crystal	space group	measured	functional	atomic volume [Å³ per atom]
monoclinic Ag2 As1 Ir1 O6	C2/m	-	r²SCAN	13.3
hexagonal As1 La6 Te2	P-62m	-	GGA-PBE	31.7
BaSrHf2N4	P4mm	-	r2SCAN+rVV10	17.1
rhombohedral Ag1 I3 Tl2	R-3	volume 34.87 Å³/atom (diffraction)	GGA-PBE	37.5